Computed values

YPb3 (Pm-3m, No. 221) by optB88-vdW => density of states within about 0.2 eV of the Fermi level 0.633 states/eV per atom, mean Fermi velocity 6.113 10⁵ m/s, shear modulus (Hill average) 6.80 GPa, Young's modulus (Hill average) 19.43 GPa, elastic constant C11 48.21 GPa, elastic constant C12 44.54 GPa
Ga4Sb3Bi (P-4m2) by GGA-PBE (remark: doubtful) => shear modulus (Hill average) 20.35 GPa, Young's modulus (Hill average) 52.64 GPa, elastic constant C11 78.88 GPa, elastic constant C12 16.60 GPa, elastic constant C13 32.14 GPa, elastic constant C33 62.85 GPa
rutile SnO2 (P42/mnm) by GGA-PBE => calculated band gap 0.98 eV; vs measured: band gap = 3.5 eV (rutile)
CdAl2Se2Te2 (P1, No. 1) by GGA-PBEsol => hole mass (harmonic mean over directions) 0.283 m_e, energy relative to the C2 order with 67% unlike pairs 37.85 meV/atom
Ag3Ga5 (Amm2, No. 38), at the lattice parameters of Ag3Al5 by GGA-PBEsol => mean distance to the nearest neighbour 2.774 Å, mean distance from the Ga site to its 12 nearest neighbours 2.849 Å
Co2Ni (Cm), +3% uniaxial strain along [001] by r²SCAN => longest distance from Co to its first shell of neighbours 2.527 Å, mean transverse strain -0.810 %
GaSe, sheet, +1% uniaxial strain along a shortest lattice vector, other dimensions held by GGA-PBE => energy relative to the unstrained cell 0.531 meV/atom, uniaxial stress, positive in tension 0.675 N/m
Ti5SnN6 (C2/m) by GFN1-xTB (tight binding) => volume 9.0 Å³ per atom
Sn4PtSe10 (P-3m1), +3% uniaxial strain along [11-20] by r²SCAN+rVV10 => volume 25.5 Å³ per atom
ScSbO4 (I4_1/amd, No. 141) by GGA-PBEsol => volume 13.0 Å³ per atom
Cu3AsS4 (Pmn2_1, No. 31), (001) biaxial strain, ε = -0.8% by GGA-PBE => volume 18.5 Å³ per atom; vs measured: unstrained Cu3AsS4 (Pmn21): volume = 18.46 Å³/atom (diffraction)
Na2MgZnAs2 (P-4m2, No. 115), (001) biaxial strain, ε = -2% by GGA-PBEsol => lowest optical phonon at the zone centre (negative if imaginary) 101.4 cm⁻¹
HfSiC2 (R3m, No. 160), at the lattice parameters of TiSiC2 by PET-MAD-S 1.6 (machine-learned potential) (remark: without LO-TO splitting) => highest zone-center phonon 914 cm⁻¹
TiVW2N2 (C2221) by r²SCAN => lattice constant a 5.966 Å, lattice constant b 7.770 Å, lattice constant c 5.966 Å, density 11.88 g/cm³, mean distance to the nearest neighbour 2.075 Å, shortest distance from W to its first shell of neighbours 2.089 Å
Ga3Al3N5P (P3m1) by HSEsol => calculated band gap 0.00 eV
PbSnS2 (R3m, No. 160) by rev-vdW-DF2 => calculated band gap 0.73 eV; vs measured: PbSnS2 (Pnma): optical gap = 1.05 eV
rhombohedral LaAlO3 (R-3c), +2.25% uniaxial strain along [11-20], other dimensions held by GGA-PBEsol => energy relative to the unstrained cell 5.708 meV/atom, uniaxial stress, positive in tension 7.611 GPa
SrCd3F8 (Pm-3m), at 2 GPa by GGA-PBEsol => lattice constant a 5.455 Å, density 5.902 g/cm³, mean distance to the nearest neighbour 2.349 Å, shortest distance from F to its first shell of neighbours 2.342 Å, longest distance from F to its first shell of neighbours 2.800 Å, change in volume -1.900 %
LiNbO3-type ZnGeO3 (R3c), +1% biaxial strain in the (10-10) plane by GLLB-SC => calculated band gap 2.71 eV
Ca2Cd3As3 (P4mm, No. 99) by SevenNet-0 (machine-learned potential) (remark: doubtful: it relaxed to a cell whose proportions differ from the given one's by over 8%) => lowest optical phonon at the zone centre (negative if imaginary) -118.0 cm⁻¹
wurtzite SiGe by DFT-LDA => bulk modulus 86 GPa
PtSn4 (Ccce, No. 68) by revPBE => density of states within about 0.2 eV of the Fermi level 0.314 states/eV per atom
Bi2S3, sheet, +1.5% uniaxial strain along a shortest lattice vector by GGA-PBE => mean distance to the nearest neighbour 2.793 Å, height between the outermost atoms 6.595 Å, shortest distance from Bi to its first shell of neighbours 2.741 Å, longest distance from Bi to its first shell of neighbours 3.008 Å, transverse strain in the plane -0.407 %
HfZrC2 (R-3m, No. 166) by r²SCAN => lowest optical phonon at the zone centre (negative if imaginary) 156.6 cm⁻¹
KFeTe2 (C2/c, No. 15), (010)-plane biaxial strain: +3%, cell clamped out of plane by GGA-PBEsol (remark: doubtful: it includes the strain energy of another functional's geometry) => energy relative to the unstrained cell 23.94 meV/atom
YTaC2 (R-3m, No. 166) by r²SCAN+SOC => volume 13.1 Å³ per atom
MoP (molybdenum monophosphide) (P-6m2, No. 187) by GGA-PBE => volume 14.5 Å³ per atom; vs measured: volume = 14.35 Å³/atom (diffraction)
Ge2SiN4 (Imma, No. 74), (001)-plane biaxial strain: -3%, cell clamped out of plane by SevenNet-0+D3(BJ) (machine-learned potential) => energy relative to the unstrained cell 35.90 meV/atom, mean in-plane stress, positive in tension -21.89 GPa
RuV4TaO12 (Cmmm, No. 65) by r²SCAN (remark: doubtful) => magnetic moment 0.17 μB per atom
Sr2TiPbO6 (P4/mmm, No. 123) by SevenNet-0 (machine-learned potential) => bulk modulus 130 GPa
zinc-blende ZnSe (F-43m, No. 216) by HSE06@PBE => calculated band gap 2.39 eV; vs measured: band gap = 2.7 eV (bulk)
MgScSe2I (I-4m2, No. 119) by GW (G0W0@PBE) => calculated band gap 3.17 eV